First-principles data

At the r²SCAN level, ZrB₁₂H₁₂ in C2/c shows a volume of 9.6 Å3/atom.
At the r2SCAN+rVV10 level, the potassium terbium holmium sulfide K₄Tb₃HoS₈ in R-3m shows a volume of 25.5 Å3/atom.
At the r²SCAN level, KBaGdWO₆ in F-43m shows a volume of 14.8 Å3/atom.
At the r2SCAN+U level, AgCo3(HPO4)2(PO4) in C2/c shows a volume of 10.3 Å3/atom. When it is measured, the volume is 10.46 Å³/atom (293 K, diffraction).
According to r²SCAN, ScNi2Rh in P4/mmm has a volume of 13.3 Å3/atom.
At the r2SCAN+rVV10 level, the potassium thallium bromide KTl₅Br₆ in C2/m shows a volume of 35.8 Å3/atom.
According to r²SCAN, intermetallic Y₂Sc₃Ir₂ in C2/m has a volume of 23.0 Å3/atom.
At the r2SCAN+U level, the scandium titanium vanadium oxide ScTi₂VO₆ in P1 shows a volume of 10.9 Å3/atom.
At the r²SCAN level, the calcium nickel palladium boride Ca₃Ni₆PdB₂ in R-3m shows a volume of 13.7 Å3/atom.
At the r²SCAN level, the rubidium copper rhodium fluoride Rb₂Cu₃RhF₁₂ in R-3m shows a volume of 15.1 Å3/atom.
At the r²SCAN level, ordered Rb₀.₈₇₅Na₀.₁₂₅Si in Pa-3 shows a volume of 34.9 Å3/atom.
At the r2SCAN+rVV10 level, Na2SnGeCl6 in R3 shows a volume of 28.3 Å3/atom.